cubic Mg1 Rh2 (space group Fd-3m, No. 227), substitutional lead on the magnesium site (PbMg), 25% Pb
functional: WC
density of states within about 0.4 eV of the Fermi level: 0.916 states/eV per atom

monoclinic I2 O1 Ta1 (space group C2/m, No. 12), free-standing 2D crystal, 1 layer
functional: rVV10
cleavage energy: 0.33 J/m2

L12 Pt3Ag (space group Pm-3m), Sr substituting for Ag, 1 in 8
functional: rMS-RPBEl
density of states within about 0.4 eV of the Fermi level: 0.890 states/eV per atom

orthorhombic Al11 In1 P2 Sb10 (space group Amm2, No. 38)
functional: MACE-MPA-0+D3(BJ) (machine-learned potential)
bulk modulus: 63 GPa

In2Sb2Se3Te3 (space group P1)
functional: rVV10
density of states within about 0.4 eV of the Fermi level: 0.335 states/eV per atom

GaSn7Si6Ge10 (space group P1), middle pair
functional: PBEsol
remark: doubtful
density of states within about 0.4 eV of the Fermi level: 0.126 states/eV per atom
interaction energy of the pair (negative for attraction): 0.133 eV

kyanite (Al2SiO5) (space group P-1)
functional: HSE06
lattice constant a: 5.572 Å
lattice constant b: 7.125 Å
lattice constant c: 7.849 Å
lab value: a = 7.126, b = 7.852, c = 5.572 Å (single crystal, single-crystal X-ray diffraction, on the paper's own axes)

FeCo4Pt5 (space group Pmmm)
functional: r2SCAN
density of states within about 0.2 eV of the Fermi level: 0.689 states/eV per atom
spin polarisation near the Fermi level: -57.24 %
largest spin moment on one atom: 3.342 μB

tetragonal Mo4 Ni1 Ta5(101) surface (space group P4/mmm, No. 123), 9.4 Å film
functional: vdW-DF2
remark: doubtful: it includes the strain energy of another functional's geometry
surface energy: 2.81 J/m2

tetragonal Co2 Pt1 W1(100) surface (space group I-4m2, No. 119), 9.1 Å film
functional: EAM (force field)
surface energy: 2.35 J/m2

monoclinic Al1 Cr5 V6 (space group C2/m, No. 12), substitutional titanium on the vanadium site (Ti_V) (next to 1 Al, 7 Cr and 6 V), 1 in 12
functional: r2SCAN
density of states within about 0.4 eV of the Fermi level: 0.942 states/eV per atom

Hf2PdCu2 (space group P4/mbm), (100) surface, 6.8 Å film
functional: PBEsol
work function: 3.86 eV

hexagonal Hf1 N1 (space group P-62m, No. 189)
functional: r2SCAN
volume: 12.6 Å³/atom
lab value: Hf1 N1 (Fm-3m): volume = 11.53 Å³/atom (diffraction)

tetragonal Au1 Ir1 Ti4(110) surface (space group P4/mmm, No. 123), 8.6 Å film
functional: GAM
density of states within about 0.2 eV of the Fermi level: 1.262 states/eV per atom

Cu1 Ge2 Sr2, (010) slab, about 9 Å thick (on the ordered crystal's own axes), with Ba for the outermost Sr
functional: HSE06
theoretical band gap: 0.00 eV

monoclinic Bi2 Cs1 Rb1 Sn2 (space group Cm, No. 8)
functional: PET-OMat-S+D3(BJ) (machine-learned potential)
bulk modulus: 21 GPa

YScCSe (space group P-3m1), As substituting for C (next to 6 Sc), 1 in 8
functional: r2SCAN
density of states within about 0.4 eV of the Fermi level: 0.161 states/eV per atom

tetragonal Ca1 Cu2 P2 (space group P4/nmm, No. 129)
functional: r2SCAN
density of states within about 0.4 eV of the Fermi level: 0.294 states/eV per atom

eta-AuSn4(001) surface (space group Ccce, No. 68), 9.8 Å film
functional: r2SCAN
remark: doubtful
density of states within about 0.2 eV of the Fermi level: 0.398 states/eV per atom

rhombohedral Cr1 K1 S2 (space group R3m, No. 160)
functional: r2SCAN
lattice constant a: 3.635 Å
lattice constant c: 21.48 Å

SrRu2Ge2 (space group I4/mmm), (101) surface, 11.9 Å film
functional: PBEsol+DMFT
largest lasting moment of a d shell in the paramagnet: 0.239 μB
largest instantaneous moment of a d shell: 1.451 μB
mass enhancement of the quasiparticles: 1.197

tetragonal In1 Mg2 Sn1 Sr1(100) surface (space group I4mm, No. 107), 7.0 Å film
functional: HSE06
theoretical band gap: 0.00 eV

trigonal As2 La1 Pt2 Sr1(11-20) surface (space group P-3m1, No. 164), 8.6 Å film
functional: AM05
remark: doubtful: it includes the strain energy of another functional's geometry
surface energy: 1.16 J/m2

InTaOBr4 (space group C2)
functional: rVV10
remark: without LO-TO splitting
highest zone-center phonon frequency: 407 cm-1

PbCdOCl2 (space group P21/c), (010) surface, 12.0 Å film
functional: r2SCAN+rVV10
ionization energy: 7.10 eV

Ga2Al3N5 (space group C2/m), (100) surface, 9.8 Å film
functional: LDA
ionization energy: 4.98 eV

orthorhombic C1 N4 Si2 (space group Aea2, No. 41), substitutional manganese on the silicon site (MnSi), 12.5% Mn
functional: AK13
theoretical gap between filled and empty levels: 0.755 eV

TiTaNbIr (space group F-43m), neutral Ta vacancy, 32-atom cell, from the pure elements
functional: PBEsol
formation energy: 3.29 eV

orthorhombic C1 Ge1 Si6 (space group Pmm2, No. 25), neutral carbon-site vacancy (VC), 32-atom cell, from the pure elements
functional: PBEsol
formation energy: 0.37 eV

orthorhombic In1 Pd1 Sr1(001) surface (space group Pnma, No. 62), 12.7 Å film
functional: vdW-DF-cx
density of states within about 0.2 eV of the Fermi level: 0.603 states/eV per atom

PdNi4Cu4 (space group I4/mmm), (100) surface, 7.6 Å film
functional: PBEsol+SOC
remark: doubtful: it includes the strain energy of another functional's geometry
surface energy: 2.07 J/m2

orthorhombic Mo5 V1(100) surface (space group Cmmm, No. 65), 8.8 Å film
functional: vdW-DF3-opt2
remark: doubtful
density of states within about 0.2 eV of the Fermi level: 0.840 states/eV per atom